Formula	Symmetry	System	Functional	Computed energy gap [eV]	measured
YGaCl4	C2/m	-	hybrid DFT (HSE06)	3.64	-
Ba2Pt4InSn	P-3m1	-	hybrid DFT (HSE06)	0.00	-
Ga2TeS4	C2/m	-	HSE06+D3(BJ)	2.19	-
Zr2Pt2Ga	C2/c	(100)-oriented surface, film 17.7 angstroms in thickness	HSEsol	0.00	-
γ-InSe	R3m	-	HSE06+D3	1.22	band gap = 1.25 eV (γ, single crystal, 298 K, PL peak energy, exfoliated multilayer flake about 20 nm thick, photoluminescence)
Ir4Al	I4/m	(100)-oriented surface, film 9.0 angstroms in thickness	r2SCAN+SOC	0.00	-
Pb4SnSe2Te3	Imm2	(010)-oriented surface, film 9.5 angstroms in thickness	HISS	1.20	-
RuRh4Al5	P4/mmm	(110) surface, 4.2 Å film	HSE12	0.00	-
ThIrBi	F-43m	(110)-oriented surface, film 4.8 angstroms in thickness	DFT (r2SCAN)	0.41	-
Mg6AuGa	I4/mmm	(100)-oriented surface, film 9.8 angstroms in thickness	DFT (r2SCAN)	0.00	-
HfSnO4	Cmmm	-	PBEsol+U	2.30	-
Ca2Ni3CuSi2	P3m1	(11-20)-oriented surface, film 4.0 angstroms in thickness	HSE12s	0.00	-
MgHf2Ir3	P4/mmm	(101) surface, 6.0 Å film	hybrid DFT (HSE06)	0.00	-
KRh2P2	I4/mmm	(100) surface, 5.8 Å film	MS-B86bl	0.00	-
ScBi2SbSe6	Cm	-	HISS	1.39	-
Ca2Zn3	Immm	(100)-oriented surface, film 6.6 angstroms in thickness	hybrid DFT (HSE06)	0.00	-
Sc4SiPS2	I-4m2	(100)-oriented surface, film 10.5 angstroms in thickness	DFT-PBEsol	0.00	-
La3RuIn	P6_3/mmc	-	BLYP	0.00	-
Nb4W3	R-3m	(0001)-oriented surface, film 6.5 angstroms in thickness	HISS+SOC	0.00	-
Cs2AgNbS4	Fddd	(010) surface, 14.1 Å film	hybrid DFT (HSE06)	2.76	-
LaNi4Zn2	I4/mmm	-	DFT (r2SCAN)	0.00	-
Mg2NiAg	Fm-3m	(110)-oriented surface, film 11.1 angstroms in thickness	hybrid DFT (HSE06)	0.00	-
Mg2CuInS4	I-42m	(100) surface, 8.4 Å film	HSEsol	2.29	-
Au3In	Fmmm	-	TM	0.00	-
ZnIn2Se4	P3m1	-	sX-LDA	0.53	ZnIn2Se4 (thiogallate, I-4): band gap = 1.74 eV (300 K, indirect, optical)
wurtzite CdTe	P63mc	-	DFT (r2SCAN)	1.20	CdTe (P63mc): band gap = 1.47 eV (film, UV-Vis absorption)
Bi2SSeI2	Pm	sheet, 1 layer	TASK	2.62	-
K2NaIrH6	Fm-3m	-	r2SCAN+SOC	2.60	-
AuCuNi3Sn2	Cm	(010) surface, 7.8 Å film	hybrid DFT (HSE06)	0.00	-
zinc-blende BePo	F-43m	(110) surface, 10.3 Å film	hybrid DFT (HSE06)	1.84	-
scheelite-type BaMoO4	I41/a	-	hybrid DFT (HSE06)	5.71	optical gap = 4.3 eV (scheelite, powder, solid-state synthesis at 900 C, crystallite size 154 nm, UV-Vis absorption)
KNaHg2Br6	R-3	(11-20) surface, 3.6 Å film	HSE12+SOC	4.29	-